O6RuSr2Zr [I4/m, no. 87]; SCAN; density of states N(E) averaged over approximately EF ± 0.2 eV 0.257 states/eV per atom; spin polarization near the Fermi level -100 %; highest spin moment of any atom 1.437 μB
AlAs5Ga2In2 [R3m, no. 160], R3m order with 21% unlike pairs; r2SCAN meta-GGA; energy difference ΔE with respect to the R3m arrangement having 43% dissimilar-atom pairs 0.310 meV atom⁻¹
Nb3Sn [Pm-3m]; DFT (PBE); formation energy -0.04 eV/atom [expt.: NbSn0.3333 (alloy, Pm-3n): formation enthalpy -21.59 kJ/mol (298 K, Knudsen effusion mass spectrometry at high temperature)]
Pb2ZrNbO6 [P4/mmm], +3.6% shear strain between [110] and [001]; DFT (PBEsol); calculated energy band gap 0.00 eV
rocksalt lanthanum phosphide; MS2 (remark: doubtful); density of states N(E) averaged over approximately EF ± 0.2 eV 0.049 states/eV per atom
PZT 50/50 [P4/mmm, no. 123]; WC; calculated energy band gap 1.66 eV
Co3NiSi8 [C2/m, no. 12], +3% biaxial strain in the (100) plane, other dimensions held; r2SCAN meta-GGA; density of states N(E) averaged over approximately EF ± 0.4 eV 0.273 states/eV per atom; strain energy per atom 30.51 meV atom⁻¹; average in-plane stress (tensile positive) 12.04 GPa
Mo3N7Ti4 [C2/m, no. 12]; PET-OMAD-S (machine-learned potential); formation energy -1.29 eV/atom
LiNbS3 [C2/m, no. 12]; LAK; mh* (harmonic average over directions) 0.407 m_e
Ba2O6TiZr [P4/mmm, no. 123], +1.5% uniaxial strain along [110]; PET-OMat-S+D3(BJ) (machine-learned potential); strain energy per atom 2.399 meV atom⁻¹; longitudinal stress in uniaxial tension (+) or compression (−) 3.650 GPa
Ga4Pd4SrZr [P4mm, no. 99]; r2SCAN meta-GGA; density of states N(E) averaged over approximately EF ± 0.2 eV 0.510 states/eV per atom
half-Heusler BiLuPt; DFT-LDA (remark: without LO-TO splitting); top zone-centre optical mode 134 cm^-1
AsAuClGa [I2_12_12_1, no. 24]; MACE-MPA-0 (machine-learned potential); mean atomic volume 28.5 Å³ per atom
Fe3CuZn4 [Im-3m]; DFT (PBE) (remark: not the ground state); magnetic moment 0.00 μB/atom
orthorhombic lanthanum scandate [Pnma, no. 62], +2.4% biaxial strain in the (001) plane, other dimensions held; MACE-MPA-0 (machine-learned potential); strain energy per atom 15.69 meV atom⁻¹; average in-plane stress (tensile positive) 7.368 GPa
AsMn2P [Pmc2_1, no. 26], -1.5% biaxial strain in the (001) plane; DFT (PBE); mean atomic volume 12.9 Å³ per atom
NbC2 [P6/mmm]; DFT (PBEsol); mean atomic volume 8.7 Å³ per atom
HgZnSe2 [P63mc]; PET-MAD-S 1.6 (machine-learned potential); Voigt–Reuss–Hill shear modulus 19.29 GPa; Hill-averaged Young's modulus 51.51 GPa; C11 74.60 GPa; C12 39.95 GPa; C13 34.52 GPa; C33 104.7 GPa
MoSSe [P-6m2], +0.75% biaxial strain in the (0001) plane; SevenNet-0+D3(BJ) (machine-learned potential); wavenumber of the lowest-lying optical phonon at the Brillouin zone centre (negative if imaginary) 20.22 cm^-1
BiEu3Sb5 [P2_1/m, no. 11]; PBE+U; mean atomic volume 31.1 Å³ per atom
dyscrasite (Ag3Sb) [Pmm2, no. 25]; DFT-LDA (remark: without LO-TO splitting); top zone-centre optical mode 174 cm^-1
CdGd2Rh2Sn3 [Cmcm, no. 63]; PBE+U; mean atomic volume 23.1 Å³ per atom
beta-silicon nitride; r2SCAN meta-GGA; CBM effective mass 0.50 m_e [expt.: Si3N4 (amorphous): electron mass 0.5 m_e (film, approximate value)]
HHf2NaO5 [Cm, no. 8]; HSEsol; calculated minimum direct band gap 4.406 eV